Computed values

[PET-MAD-S 1.6 (machine-learned potential)] ordered K₀.₄Na₀.₆F [I4/mmm, #139]: arithmetic mean of the Voigt and Reuss shear moduli = 23.40 GPa, E_Hill = 58.79 GPa, c11 = 68.57 GPa, c12 = 34.93 GPa, c13 = 15.66 GPa, c33 = 92.17 GPa
[GGA-PBEsol] Au₃PdSb [P2/m, #10]: mean Pd-site bond distance (CN = 11) = 2.936 Å
[GGA-PBE] SrMgS2 [R-3m], -1% uniaxial strain along [11-20]: energy relative to the unstrained structure = 0.580 meV/atom, uniaxial stress (+ tensile, − compressive) = -0.786 GPa
[r²SCAN] SrAl₂HfO₆ [I4̄2m, #121] (remark: without LO-TO splitting): top zone-centre optical mode = 772 1/cm
[WC] KBMo₂O₈ [P3̄m1, #164], at 1.5 GPa: cell volume per atom = 13.7 Å^3/atom
[MS2] CrSBr, 2D slab, -2.4% uniaxial strain in its plane, at right angles to a shortest lattice vector: largest local magnetic moment (spin contribution) = 2.744 μB
[HSE06@PBE] Cs₂CdS₂O₆ [R3̄m, #166]: calculated E_gap = 4.97 eV
[r²SCAN] HfSnSe₂Te₂, 2D slab, +4% uniaxial strain in its plane, at right angles to a shortest lattice vector: calculated E_gap = 0.00 eV
[PET-OMat-S (machine-learned potential)] W2TeO9 [P4/mmm]: cell volume per atom = 14.2 Å^3/atom
[GGA-PBE] ordered Ta₀.₅Nb₀.₅P₂ [Cm, #8]: cell length a = 8.900 Å, cell length b = 3.287 Å, cell parameter along the c axis = 7.552 Å, mass per unit volume = 6.846 g/cm^3, average nearest-neighbor distance = 2.468 Å, angle β between the conventional lattice vectors a and c = 119.1 degrees
[PBE0] InGa₂Sb₃ [P3m1, #156] (remark: doubtful: the step to a band edge, which was taken from another method's bands, may not hold here): calculated min. direct gap = 0.646 eV
[r²SCAN] CoPt₂PdSi₄ [Pm, #6]: DOS near E_F (about ±0.2 eV) = 0.267 states/eV per atom
[HSE] cubic SrSnO₃ [Pm3̄m, #221]: calculated E_gap = 2.62 eV; vs experiment: SrSnO3 (Pnma): optical gap = 4.1 eV (roughly, an indirect gap, at an unstated temperature)
[GGA-PBEsol] InGaAlN₃ [P3m1, #156] (remark: without LO-TO splitting): top zone-centre optical mode = 757 1/cm
[DFT-LDA] HgGaSSe, 2D slab, +2% biaxial strain in its plane (remark: doubtful): vacuum work function = 6.20 eV
[rev-vdW-DF2] AsSbSeTe₂ [Cm, #8] (remark: doubtful: the gap is so narrow that the bands may be crossed or inverted): calculated E_gap = 0.14 eV
[MACE-MPA-0 (machine-learned potential)] ordered ScIn₀.₅Al₀.₅O₃ [R3, #146]: cell volume per atom = 11.4 Å^3/atom
[PET-OMAD-S (machine-learned potential)] SnSiGe2 [R3m], +2% biaxial strain in the (10-10) plane, other dimensions held: energy relative to the unstrained structure = 8.533 meV/atom, average in-plane stress (σ_xx + σ_yy)/2 (tensile > 0) = 2.625 GPa
[GGA-PBE] SiSbAsO₇ [P6₃, #173], at 5 GPa: cell volume per atom = 13.4 Å^3/atom
[GGA-PBEsol] MoZrN₂ [Pnnm, #58]: DOS near E_F (about ±0.2 eV) = 0.461 states/eV per atom
[DFT-LDA] CdSnN₂ [R3m, #160]: ΔH_f = 0.14 eV/atom
[rev-vdW-DF2] NbAl [Cmmm]: cell volume per atom = 16.9 Å^3/atom
[HSE06@PBE] spinel CdIn₂O₄ [Fd3̄m, #227], on the lattice of ZnIn2O4: calculated E_gap = 2.68 eV
[PBE+D3] Ga₃P₂As [Imm2, #44]: ΔH_f = -0.41 eV/atom
[revPBE] MoFeB [P6̄2m, #189], on the lattice of NbFeB (remark: doubtful): largest local magnetic moment (spin contribution) = 1.240 μB
[GGA-PBE] ZnO [P42/mnm] (remark: without LO-TO splitting): top zone-centre optical mode = 550 1/cm; vs experiment: ZnO (P63mc): highest zone-centre phonon = 551.7 cm⁻¹ (single crystal, 10 K, inelastic neutron scattering)
[LAK] Ti₂CGe MAX phase, +3% uniaxial strain along [0001], other dimensions held (remark: doubtful): DOS near E_F (about ±0.2 eV) = 0.399 states/eV per atom
[GGA-PBE] NbVMoSi₆ [P2, #3]: ΔH_f = -0.49 eV/atom
[DFT-LDA] ZnSiAs2 [P3m1]: mass per unit volume = 4.817 g/cm^3, average nearest-neighbor distance = 2.347 Å, cell length a = 3.886 Å, cell parameter along the c axis = 6.413 Å, mean Zn-site bond distance (CN = 4) = 2.371 Å; vs experiment: ZnSiAs2 (I-42d): density = 4.69 g/cm³ (298 K, pycnometry)
[MACE-MPA-0 (machine-learned potential)] IrPt₃Si₄ [Pm, #6]: cell volume per atom = 15.0 Å^3/atom
[PBE+D3(BJ)] Al2SeS [P-6m2], +1.6% biaxial strain in the (0001) plane: cell length a = 3.697 Å, cell parameter along the c axis = 15.82 Å, mass per unit volume = 2.925 g/cm^3, average nearest-neighbor distance = 2.400 Å, shortest Al–neighbor distance in the first coordination shell = 2.357 Å, maximum first-shell bond length around aluminum = 2.567 Å
[GGA-PBEsol] ZrO2 [P42/nmc], -1.5% uniaxial strain along [110]: static k value = 44.7; vs experiment: unstrained ZrO2 (tetragonal, P42/nmc): static permittivity = 26 (ceramic, 298 K, at 100 kHz)